We ran MACE-MPA-0 (machine-learned potential) on ZnO (space group Pnma) and found that its volume per atom is 12.8 Å³ per atom. In experiments on ZnO (P63mc), the volume is 11.80 Å³/atom (diffraction).
We ran DFT-PBEsol on a Pb dopant on an Al site (site 3 of 4) in Al<sub>4</sub>Hf<sub>2</sub>ZrC<sub>6</sub> (space group R3m) (1 in 16) and found that its electronic density of states near the Fermi level (within about 0.4 eV) is 0.132 states/eV per atom.
We ran hybrid DFT (HSE06) on a neutral Y interstitial in YMo6Se8 (space group R-3) (30-atom cell, from the pure elements) (remark: doubtful: it includes the strain energy of another functional's geometry) and found that its defect formation energy is -1.50 eV.
We ran DFT (r2SCAN) on InGa3N2As2 (space group Pm) and found that its unit cell dimension a is 6.074 angstrom, its b lattice parameter is 3.658 angstrom and its c-axis length is 6.389 angstrom.